crystal; space group; case; functional; remark; atomic volume [A^3/atom]; observed
sodalite-type Sr₄Al₆O₁₂S; -; -; DFT (PBEsol); -; 17.3; -
tetragonal Ru₄AuGa₅; P4/mmm, no. 123; -; SG4; -; 13.9; -
orthorhombic Zn₃SSeTe; Imm2, no. 44; -1.5% uniaxial strain parallel to [010]; PET-MAD-S 1.6 (machine-learned potential); -; 23.3; -
trigonal InPbIO₆; P312, no. 149; -; DFT (PBEsol); -; 14.9; -
ThCr2Si2-type BaPd2As2; I4/mmm; -; DFT-LDA; -; 20.1; -
hexagonal TiS; P6̄m2, no. 187; P = 16 GPa; DFT (PBEsol); -; 13.1; TiS (R-3m) at ambient pressure: volume 14.86 Å³/atom (diffraction)
trigonal In₄GaBN₆; P3, no. 143; -; LAK; -; 13.3; -
orthorhombic BrI; Cmcm, no. 63; -; optPBE-vdW; doubtful: it relaxed to a cell whose proportions differ from the given one's by over 8%; 39.3; -
elpasolite Cs₂AgBiBr₆; -; -; TPSS; -; 37.6; -
tetragonal TiAu₄; I4/m, no. 87; +1% uniaxial strain parallel to [100]; hybrid DFT (HSE06); -; 16.9; -
NpSbSe; P4/nmm; -; PET-OMat-S (machine-learned potential); -; 25.3; -
LaGaO3; Pm-3m; -; DFT (PBEsol); -; 11.6; LaGaO3 (Pnma): volume 11.74 Å³/atom (diffraction)
Rb2K2CdP2; R-3m; -; BEEF-vdW; -; 40.1; -
tetragonal Zr₂PtNi₃Si₄; P4̄m2, no. 115; -; hybrid DFT (HSE06); -; 14.0; -
cubic CdO; Pm3̄m, no. 221; P = 6 GPa; M06-SX; -; 11.7; CdO (Fm-3m) at ambient pressure: volume 12.94 Å³/atom (diffraction)
monoclinic Hg₄Te₂SSe; Cm, no. 8; -; Stillinger-Weber (force field); -; 29.9; -